Al5AsGaP5 (Cm, no. 8), under 3 GPa by PBEsol => computed E_g (direct) 1.659 eV
CuGaO4Sn2 (C2/m, no. 12) by HSE12s => computed E_g (direct) 2.409 eV, reciprocal of the direction-averaged inverse hole effective mass 0.944 m0, Voigt–Reuss–Hill shear modulus 44.35 GPa, Hill Young's modulus E_H 109.1 GPa, isotropic Poisson ratio (VRH) 0.230, v_L (polycrystal) 4.455 km s⁻¹
Sr2AlTaO6 (strontium aluminum tantalate) (I4/m, no. 87) by vdW-DF-cx => computed E_g (direct) 3.632 eV
half-Heusler RhScTe by HSE06 => computed E_g (direct) 1.067 eV
Cu2MgS4Sn (P-42m, no. 111) by PBEsol (remark: doubtful: the gap is so narrow that the bands may be crossed or inverted) => computed E_g (direct) 0.117 eV [lab value: Cu2MgS4Sn (I-42m): band gap 1.6 eV]
F6ScTl (R-3, no. 148), under 15 GPa by MN15-L => computed E_g (direct) 5.328 eV
K2PCl5 (I4mm) by DD-RSH-CAM => computed E_g (direct) 5.742 eV
wurtzite gallium monophosphide (P63mc, no. 186), +3% (11-20) biaxial strain, out-of-plane dimension fixed by B3LYP => computed E_g (direct) 2.327 eV [lab value: GaP (P63mc): band gap 2.19 eV (nanostructure, film, 10 K, photoluminescence excitation)]
KN3 (potassium azide) (R-3m, no. 166) by QSGW => computed E_g (direct) 8.337 eV
Na2CuPS4 (I-4), on the lattice of Ag2CuPS4 by HSE06 => computed E_g (direct) 3.734 eV
As2CdLi2Zn (R3m, no. 160), using the Li2CdZnP2 cell parameters by M06-SX => computed E_g (direct) 1.536 eV
Al3GaPSb3 (R3m, no. 160) by HSE06 (remark: doubtful) => computed E_g (direct) 0.224 eV
Na2HOCl (P21/m) by B1WC => computed E_g (direct) 5.439 eV
Th3P4-type trizirconium tetranitride, biaxially strained by +1% in the (001) plane by Hartree-Fock => computed E_g (direct) 8.576 eV [lab value: unstrained Zr3N4 (cubic (c-Zr3N4), I-43d): band gap 1.6 eV]
Mg2GeO4 (magnesium orthogermanate) (Cmc21, no. 36), using the Mg2SiO4 cell parameters by HSE06 => computed E_g (direct) 6.090 eV [lab value: Mg2GeO4 (spinel, Fd-3m): optical gap 5.1 eV (film, spectroscopic ellipsometry)]
Cu2HgSe2SnTe2 (Fmm2, no. 42), +1% [010] uniaxial strain by HSE06 (remark: doubtful) => computed E_g (direct) 0.248 eV
MgZn4SSe4 (I-4m2), -2% uniaxial strain along [001] by PBEsol => computed E_g (direct) 1.558 eV
BaO6Pt2Sr (Amm2, no. 38), using the BaCaPt2O6 cell parameters by HSE06 => computed E_g (direct) 2.635 eV
InK2O4Y (P2/m, no. 10) by HSE06 => computed E_g (direct) 4.287 eV
wurtzite GaN (P63mc), +3% biaxial strain in the (11-20) plane, other dimensions held by WC => computed E_g (direct) 1.337 eV [lab value: unstrained GaN (P63mc): band gap 3.39 eV (bulk)]
Sr2InO3F (P4/nmm) by r2SCAN+rVV10 => computed E_g (direct) 3.579 eV
MgCu2SiS2Se2 (Fmm2) by LDA => computed E_g (direct) 1.278 eV
FeSeS (Pmn21) by LDA => computed E_g (direct) 0.860 eV
Al2CaSe6Zn2 (P1, no. 1) by r2SCAN+D3(BJ) => computed E_g (direct) 2.422 eV
Ba2Mg2As2O (I4/mmm) by r2SCAN0 => computed E_g (direct) 1.946 eV
In6O12W (R-3, no. 148), +3% (0001) biaxial strain, out-of-plane dimension fixed by PBEsol => computed E_g (direct) 1.711 eV
Au2LuO6Sc (P2/m, no. 10) by LDA (remark: doubtful: the gap is so narrow that the bands may be crossed or inverted) => computed E_g (direct) 0.624 eV
CdHgS4Zn2 (Cm, no. 8), -0.75% [010] uniaxial strain by GW (G₀W₀@HSE06) => computed E_g (direct) 2.321 eV
MgS5Zn4 (I-4, no. 82), using the MgZn4Se5 cell parameters by HSE06 => computed E_g (direct) 2.883 eV
Ga3Os (P42/mnm, no. 136), biaxially strained by +2.4% in the (001) plane by LDA => computed E_g (direct) 0.810 eV
Si3Sn (P-4m2, no. 115), +1.5% [100] uniaxial strain by HSE06 => computed E_g (direct) 0.889 eV
Cu2GeS3 (copper germanium sulphide) (Imm2, no. 44), -1.2% [001] uniaxial strain by HSE06 (remark: doubtful) => computed E_g (direct) 0.727 eV [lab value: unstrained Cu2GeS3 (Cc): band gap 1.65 eV (powder, 295 K, quantum-efficiency edge)]